DFT results

We ran hybrid DFT (HSE06) on Cl substituting for Te (site 6 of 7) in CdZn6Te7 (R3m) (4.76% Cl) and found that its calculated widest band gap in the vicinity of the Fermi level is 1.325 eV and its calculated E_LUMO − E_HOMO is 0.000 eV.

We ran hybrid DFT (HSE06) on a neutral K vacancy in K2PdF6 (P-3m1) (27-atom cell) and found that its calculated widest band gap in the vicinity of the Fermi level is 3.704 eV, its calculated E_LUMO − E_HOMO is 0.000 eV, its total spin magnetic moment of the cell is 1 μB and its largest atomic spin magnetic moment is 0.141 μB.

When Zr substituting for Bi (site 3 of 3) in Bi3InTe6 (Cm) (1 in 9) is calculated with r²SCAN+D3(BJ), the calculated widest band gap in the vicinity of the Fermi level is 0.350 eV and the calculated E_LUMO − E_HOMO is 0.000 eV.

We ran r²SCAN+D3(BJ)-ATM on the neutral Cuᵢ defect in rhombohedral MgCdZn₅O₇ (No. 160) (supercell size: 42 atoms) and found that its calculated widest band gap in the vicinity of the Fermi level is 0.244 eV and its calculated E_LUMO − E_HOMO is 0.000 eV.

We ran DFT (r2SCAN) on the neutral V_I defect (site 2 of 2) in monoclinic RbAuI₄O₁₂ (No. 5) (supercell size: 36 atoms) and found that its calculated widest band gap in the vicinity of the Fermi level is 1.876 eV and its calculated E_LUMO − E_HOMO is 1.876 eV. In experiments on undoped RbAuI4O12 (C2), the band gap is 2.5 eV.

We ran hybrid DFT (HSE06) on the neutral V_Ga defect (site 1 of 3) in monoclinic Sc₂In₃Ga₃N₈ (No. 8) (supercell size: 32 atoms) (remark: doubtful: the cell, or its vacuum, may be too small for this result) and found that its calculated widest band gap in the vicinity of the Fermi level is 1.485 eV, its calculated E_LUMO − E_HOMO is 1.485 eV, its total spin magnetic moment of the cell is 1 μB and its largest atomic spin magnetic moment is 0.285 μB.

When 4H-Ge is calculated with hybrid DFT (HSE06), the calculated widest band gap in the vicinity of the Fermi level is 0.618 eV and the calculated E_LUMO − E_HOMO is 0.618 eV.

We ran RS-DDH on orthorhombic SrGe₂ and found that its calculated widest band gap in the vicinity of the Fermi level is 0.695 eV and its calculated E_LUMO − E_HOMO is 0.695 eV.

When a neutral O vacancy (next to 1 Al, 1 In and 1 Zn) in ZnInAlO4 (Cmcm) (28-atom cell) is calculated with evGW0@PBEsol, the calculated widest band gap in the vicinity of the Fermi level is 3.120 eV and the calculated E_LUMO − E_HOMO is 3.120 eV.

When the Se_Sn defect in cassiterite (SnO₂) (site fraction 1/8) is calculated with evGW0@r²SCAN, the calculated widest band gap in the vicinity of the Fermi level is 3.091 eV and the calculated E_LUMO − E_HOMO is 3.091 eV. In the lab, undoped SnO2 (rutile, P42/mnm) shows a band gap of 3.7 eV (0 K).

When orthorhombic ordered Sn₀.₂₅Si₀.₂₅Ge₀.₅ (No. 38) is calculated with hybrid DFT (HSE06), the calculated widest band gap in the vicinity of the Fermi level is 0.514 eV and the calculated E_LUMO − E_HOMO is 0.514 eV.

We ran hybrid DFT (HSE06) on the Cd_Ag defect in monoclinic Ag₂SnSeTe₂ (No. 8) (site fraction 1/12) and found that its calculated widest band gap in the vicinity of the Fermi level is 0.334 eV and its calculated E_LUMO − E_HOMO is 0.000 eV.